NiCu5Zn intermetallic [Cm]
functional: DFT-r2SCAN
volume per atom: 11.5 Å³/atom

cesium sodium manganese oxide CsNa2MnO4 [I-42m]
functional: r²SCAN+U
volume per atom: 16.5 Å³/atom

Sc6Bi3Sb2Te [C2/m]
functional: r²SCAN+rVV10
volume per atom: 25.9 Å³/atom

Rh12Ir3Pt intermetallic [P4/mmm]
functional: DFT-r2SCAN
volume per atom: 13.9 Å³/atom

sodium barium neptunium bromide NaBaNpBr6 [P-31c]
functional: r²SCAN+U
volume per atom: 37.8 Å³/atom

La2Ni3Ga [P63/mmc]
functional: DFT-r2SCAN
volume per atom: 20.2 Å³/atom

ScRh2Ga intermetallic [P4/mmm]
functional: DFT-r2SCAN
volume per atom: 14.8 Å³/atom

C18H12CuIN6S2 [P-1]
functional: r²SCAN+rVV10
volume per atom: 12.2 Å³/atom

SrCo2Ga intermetallic [R-3m]
functional: DFT-r2SCAN
volume per atom: 20.3 Å³/atom

C12H12N6O8 [P21/c]
functional: r²SCAN+rVV10
volume per atom: 9.2 Å³/atom
expt.: volume 9.86 Å³/atom (293 K, diffraction)

ScHfSn intermetallic [P4/nmm]
functional: DFT-r2SCAN
volume per atom: 23.3 Å³/atom

sodium molybdenum fluoride NaMoF6 [C2/m]
functional: r²SCAN+U
volume per atom: 16.6 Å³/atom
expt.: NaMoF6 (Fm-3m): volume 17.19 Å³/atom (diffraction)